1T-titanium ditelluride in P-3m1, +0.5% [1-100] uniaxial strain
functional: HSE06+D3(BJ)
cell volume per atom: 24.5 Å³/atom
expt.: unstrained TiTe2 (P-3m1): volume = 26.76 Å³/atom (diffraction)